Simulation summary

tetragonal strontium aluminum tantalate (P4/mmm), +1% isotropic strain within the (001) plane by RPBE -> theoretical minimum direct band gap 1.672 eV
rhombohedral FePSe3 (R-3) by r2SCAN+rVV10 (remark: doubtful: the gap is so narrow that the bands may be crossed or inverted) -> theoretical minimum direct band gap 0.258 eV [measured: FePSe3 (rhombohedral, R-3): optical gap = 1.3 eV]
tetragonal HfZrTi2O8 (I-4) by HSE06 -> theoretical minimum direct band gap 4.951 eV
cubic zirconium(IV) nitride (I-43d) by PBEsol -> theoretical minimum direct band gap 1.612 eV [measured: Zr3N4 (cubic Th3P4 type, I-43d): band gap = 1.6 eV (direct; spectroscopy combined with theory, soft X-ray spectroscopy)]
rhombohedral LiInCl4 (R-3m), external pressure of 6 GPa by HSE06@PBE -> theoretical minimum direct band gap 4.062 eV
monoclinic HfTiI8 (C2) by HSE06 -> theoretical minimum direct band gap 1.937 eV
rhombohedral Zn2SSe (R3m), external pressure of 3 GPa by r2SCAN+rVV10 -> theoretical minimum direct band gap 2.219 eV
tetragonal CdZn2O3 (I-4m2), +0.75% isotropic strain within the (001) plane by HSE06@PBE -> theoretical minimum direct band gap 1.742 eV
cubic cesium tin bromide, +1% [110] uniaxial strain by PBE+D3(BJ) -> theoretical minimum direct band gap 0.459 eV
lead(II) oxide, freestanding sheet by PBE -> theoretical minimum direct band gap 2.872 eV
rhombohedral GeSb2Se2Te2 (R3m) by LDA (remark: doubtful: the gap is so narrow that the bands may be crossed or inverted) -> theoretical minimum direct band gap 0.118 eV
1T-HfSe2 (P-3m1) by r2SCAN+rVV10 -> theoretical minimum direct band gap 1.674 eV [measured: smallest direct gap = 2.02 eV (1T, reflectivity)]
2H-silicon carbide, P = 12 GPa, initial structure: wurtzite by HSE06@PBE -> theoretical minimum direct band gap 5.195 eV [measured: SiC (3C, F-43m) at ambient pressure: smallest direct gap = 6.0 eV (298 K)]
trigonal InAlP2 (P3m1), +3% [1-100] uniaxial strain by HSE06@PBE -> theoretical minimum direct band gap 1.944 eV [measured: Al0.5In0.5P (alloy, F-43m): smallest direct gap = 2.69 eV (film, 5 K)]
tetragonal LiH2N (P-421m) by r2SCAN+D3(BJ) -> theoretical minimum direct band gap 4.494 eV
monoclinic GeSi3O8 (C2) by PBE -> theoretical minimum direct band gap 4.905 eV
tetragonal Hf2ZrTiO8 (P-4m2), external pressure of 6 GPa by HSE06 -> theoretical minimum direct band gap 3.802 eV
trigonal magnesium germanium nitride (P3m1) by HSE06 -> theoretical minimum direct band gap 1.450 eV [measured: MgGeN2 (Pna21): band gap = 4.28 eV (film, optical transmittance)]
ZrTiS4 (P-4m2), at 8 GPa by HSE06+D3(BJ) -> theoretical minimum direct band gap 1.108 eV
SnSiO4 (Cmmm) by HSE06 -> theoretical minimum direct band gap 3.998 eV
cubic BTO (Pm-3m), -0.75% isotropic strain within the (001) plane by optB86b-vdW -> theoretical minimum direct band gap 1.859 eV [measured: unstrained BaTiO3 (Pm-3m): band gap = 3.41 eV (thermal gap from high-temperature equilibrium conductivity (above 600 C), conductivity minimum vs PO2)]
GaSb3SeTe5, freestanding sheet by HSEsol -> theoretical minimum direct band gap 0.892 eV
orthorhombic Al2AsSb (C222), -4.5% [100] uniaxial strain by LAK -> theoretical minimum direct band gap 1.680 eV
rhombohedral Li4PCl (R-3m), -3% isotropic strain within the (0001) plane by LDA (VWN) -> theoretical minimum direct band gap 0.468 eV
tetragonal Ba3ZrTi2O9 (P4mm), external pressure of 5 GPa by PBEsol -> theoretical minimum direct band gap 1.966 eV
aluminum antimonide, -3% [111] uniaxial strain by GW (G0W0@PBE) -> theoretical minimum direct band gap 1.854 eV [measured: unstrained AlSb (zincblende, F-43m): smallest direct gap = 2.3 eV (295 K, critical point E0, electroreflectance)]
trigonal CaGaGeH (P3m1) by HSE06@PBE -> theoretical minimum direct band gap 1.331 eV
monoclinic ZrHfO4 (P2/c) by HSE06@PBE -> theoretical minimum direct band gap 6.089 eV
theta-Al2O3 (C2/m), +1.12% shear strain between [001] and [010] by PBE -> theoretical minimum direct band gap 4.735 eV [measured: unstrained Al2O3 (corundum, R-3c): band gap = 9.1 eV (300 K, normal-incidence specular reflectance)]
sellaite (magnesium fluoride), -3.6% isotropic strain within the (001) plane by HSE06@PBE -> theoretical minimum direct band gap 9.577 eV [measured: unstrained MgF2 (P42/mnm): band gap = 12.2 eV]
WMoS4, freestanding sheet by PBE -> theoretical minimum direct band gap 1.699 eV
tetragonal Sr2TiSnO6 (P4mm), +2.25% isotropic strain within the (001) plane by PBE -> theoretical minimum direct band gap 3.178 eV